crystal & symmetry & system & functional & remark & result & observed \\
\hline
InGa3Al2N6 & R3 & (0001) in-plane biaxial strain of +3% & DFT-PBEsol & - & average volume per atom 12.1 Å3/atom & - \\
TiO2 (titanium(IV) oxide) & Fd-3m & (110) in-plane biaxial strain of -0.75% & GFN1-xTB (tight binding) & - & average volume per atom 21.0 Å3/atom & unstrained TiO2 (P42/mnm): volume 10.40 Å³/atom (diffraction) \\
NaKGeF6 & F-43m & - & PET-MAD-S 1.6 (machine-learned potential) & - & E_f -2.97 eV per atom & - \\
ordered LiBr0.75Cl0.25 & Pm-3m & shear strain of +1.12% between the [001] and [110] directions & DFT-r2SCAN & - & electron effective mass 0.39 m_0 & - \\
cubic SrTiO3 & Pm-3m & - & PET-OMAD-S (machine-learned potential) & - & average volume per atom 11.8 Å3/atom & volume 11.91 Å³/atom (diffraction) \\
K2AgGaCl6 & Fm-3m & - & DFT-PBEsol & - & average volume per atom 24.8 Å3/atom & - \\
Ta2MoHg & Fm-3m & P = 12 GPa & PET-OMat-S (machine-learned potential) & - & lowest optical phonon frequency at Γ (imaginary shown as negative) 120.0 cm⁻¹ & - \\
LaLuO3 (lanthanum lutetium oxide) & P3m1 & under uniaxial strain of +1.5% in the [11-20] direction & DFT-PBEsol & - & average volume per atom 14.1 Å3/atom & - \\
Ni2GeNb & Pmmn & - & DFT (LDA) & doubtful: it includes the strain energy of another functional's geometry & E_f -0.35 eV per atom & - \\
W3MoSe6Te2 & Pm & - & GLLB-SC & - & calculated lowest direct bandgap 1.311 eV & - \\
BaSr2Zr3O9 & P-3m1 & with the lattice vectors of BaSr2Ti3O9 & DFT-HSE06 & - & calculated lowest direct bandgap 5.248 eV & - \\
In2GeSnO7 & Cm & - & DFT (LDA) & - & average volume per atom 13.4 Å3/atom & - \\